Simulation summary

- WP2 (space group Cmc21), (010) surface, 5.6 Å film: RPBE computed bandgap 0.00 eV [expt.: bulk WP2 (Cmc21): band gap 0 eV (a metal, no gap)]
- MnSb2F12 (space group #2), nanosheet, 2-layer: r2SCAN+rVV10 ionization energy 8.39 eV
- ε-iron monosilicide (space group #198), (0 0 1)-oriented surface, 11.1 Å thick film: GGA-PBE (remark: doubtful) specific surface energy 2.40 J m⁻²
- KO3Cl phase II (space group R3m), (11-20) surface, 11.4 Å film: GGA-PBEsol electron affinity (EA) 1.22 eV
- B1 potassium fluoride: HSE06@PBE computed bandgap 8.09 eV [expt.: band gap 10.8 eV]
- AuGaO3 (space group #9), (0 1 0)-oriented surface, 6.3 Å thick film: PBE+D3(BJ) (remark: doubtful: it includes the strain energy of another functional's geometry) specific surface energy 0.78 J m⁻²
- tetragonal tin monoxide, nanosheet, 1-layer-thick film: PBE+D3 ionization energy 5.36 eV [expt.: SnO (P4/nmm): ionisation energy 4.65 eV (film, p-type, measured in air, photoelectron spectroscopy in air)]
- diamond cubic Si (space group Fd-3m), (110) surface, 3.8 Å film, hydrogen-capped: HSE electron affinity (EA) 2.67 eV
- Y2TaNbO8 (space group #5), neutral hydrogen at an interstitial site, 24-atom simulation cell: LDA computed largest energy gap near the Fermi level 3.311 eV, computed energy gap between occupied and unoccupied states 0.000 eV
- NiAs-type nickel bismuthide (space group #194), substitutional arsenic impurity at the bismuth site, sublattice concentration 1/16: GGA-PBEsol unit cell dimension a 4.065 angstrom, unit-cell edge length c 5.184 angstrom, mean dopant-site bond length (CN = 6) 2.492 angstrom, volumetric strain based on volume per atom -1.573 %
- In3AsP2 (space group P4mm): GGA-PBE average DOS within approximately ±0.4 eV of the Fermi level 0.385 states/eV per atom
- AuAg9InBi (space group #38): GGA-PBEsol ΔH_f -0.01 eV/atom